Simulation summary

| Compound | Symmetry | Case | Theory | Remark | Computed E$_g$ (direct) [eV] | lab value |
|---|---|---|---|---|---|---|
| LuAgZnP$_2$ | P3m1, No. 156 | +1% axial strain in the [0001] direction | GGA-PBEsol | - | 0.760 | - |
| ordered Hf$_{0.25}$Ti$_{0.75}$O$_2$ | Pm, No. 6 | +1% equibiaxial strain in (001) | GFN1-xTB (tight binding) | doubtful: it relaxed to a cell whose proportions differ from the given one's by over 8% | 2.009 | - |
| ordered ZnGe$_{0.25}$Si$_{0.75}$N$_2$ | P$\bar{4}$, No. 81 | - | r²SCAN | - | 3.593 | - |
| Zr3Si3N8 | P-6 | on the lattice of Ge3Si3N8 | GGA-PBE | - | 1.101 | - |
| calcium titanium trioxide | Pm$\bar{3}$m, No. 221 | fixed PbTiO$_3$ cell | PBEsol+U | - | 2.627 | unstrained CaTiO3 (orthorhombic perovskite, Pnma): smallest direct gap 3.5 eV (Gamma-Gamma, approximate) |
| PbCd2F6 | I4/mmm | +3% biaxial strain in the (001) plane | HSE06@PBE | - | 4.667 | - |
| ordered Ga$_{1.5}$Al$_{0.5}$O$_3$ | R3, No. 146 | uniaxial [0001] strain of +1.5%, laterally clamped | HSE06@PBE | - | 5.033 | Ga1.5Al0.5O3 (alloy, monoclinic beta, C2/m): band gap 5.15 eV (film, XPS energy loss onset) |
| K$_2$NaGaP$_2$ | Ibam, No. 72 | - | GLLB-SC | doubtful: the k-points may have missed a band edge, or a crossing of bands | 3.190 | - |
| MgCdZn$_4$O$_6$ | P3m1, No. 156 | +0.5% axial strain in the [1$\bar{1}$00] direction | HSE06@PBE | - | 1.795 | - |
| CaHfO$_2$S | P4/mmm, No. 123 | - | r²SCAN | - | 3.301 | - |
| Rb$_4$PtPdC$_4$ | P$\bar{3}$m1, No. 164 | - | DFT-LDA | - | 1.252 | - |
| KTaO$_2$S | P4/mmm, No. 123 | at a pressure of 15 GPa | GLLB-SC | - | 2.110 | - |
| aluminium antimonide | F$\bar{4}$3m, No. 216 | -0.8% axial strain in the [110] direction | r2SCAN+rVV10 | - | 2.035 | unstrained AlSb (zincblende, F-43m): smallest direct gap 2.22 eV (298 K, electroreflectance) |
| ilmenite-type LiAsO3 | R-3 | -1.6% biaxial strain in the (0001) plane | GW (G0W0 from PBE) | - | 6.761 | - |
| potassium metaniobate | Amm2, No. 38 | - | PBE0 | - | 4.941 | - |
| Bi3As5O12 | P1 | - | HSE06@PBE | - | 3.887 | - |
| Ga$_4$Al$_2$P$_3$As$_3$ | Cm, No. 8 | uniaxial [010] strain of +3%, laterally clamped | GGA-PBEsol | - | 0.753 | - |
| SiO2 | Fd-3m | - | PBE+D3(BJ) | - | 6.497 | SiO2 (P42/mnm): optical gap 8.75 eV (single crystal, 290 K, optical absorption threshold) |
| GeSSe | - | two-dimensional crystal, under an in-plane biaxial strain of -3% | HSE | doubtful: the result may owe much to the strain of another method's geometry | 1.272 | - |
| TiSnPt$_2$S$_8$ | C2/m, No. 12 | +3.6% equibiaxial strain in (001) | GFN1-xTB (tight binding) | doubtful: it relaxed to a cell whose proportions differ from the given one's by over 8% | 0.475 | - |
| rock salt barium monotelluride | Fm$\bar{3}$m, No. 225 | uniaxial [111] strain of -4.5%, laterally clamped | GW (G0W0 from PBE) | - | 2.712 | - |
| Al$_6$Sb$_5$As | Pm, No. 6 | - | r²SCAN | - | 1.081 | - |
| trigermanium tetranitride | P31c, No. 159 | -2.25% axial strain in the [1$\bar{1}$00] direction | HSE06@PBE | - | 3.907 | - |
| PbGe3SeSTe2 | Pm | - | HSE06@PBE | - | 0.837 | - |
| SrAl$_2$TiO$_6$ | Imm2, No. 44 | -3% equibiaxial strain in (010) | GGA-PBE | - | 2.203 | - |
| magnesium tin nitride | P3m1, No. 156 | fixed MgGeN$_2$ cell | HSE06+D3(BJ) | - | 1.514 | unstrained MgSnN2 (alloy, Fm-3m): band gap 2.3 eV |
| KBiHf2O6 | I-42m | - | GGA-PBEsol | - | 2.444 | - |
| PbSiC$_2$ | P3m1, No. 156 | - | DFT-LDA | - | 1.745 | - |
| MgCd3S2Se2 | P3m1 | - | PBEsol+D3 | - | 1.075 | - |
| ordered Ba$_{0.5}$Sr$_{0.5}$Hf$_{0.5}$Ti$_{0.5}$O$_3$ | Cm, No. 8 | - | PBE0 | - | 4.750 | - |
| LaLi$_2$AlO$_4$ | C2/m, No. 12 | at a pressure of 10 GPa | HSE06@PBE | - | 4.314 | - |
| In$_3$Ga$_2$AlSb$_6$ | C222, No. 21 | - | HSE06+D3(BJ)-ATM | - | 0.657 | - |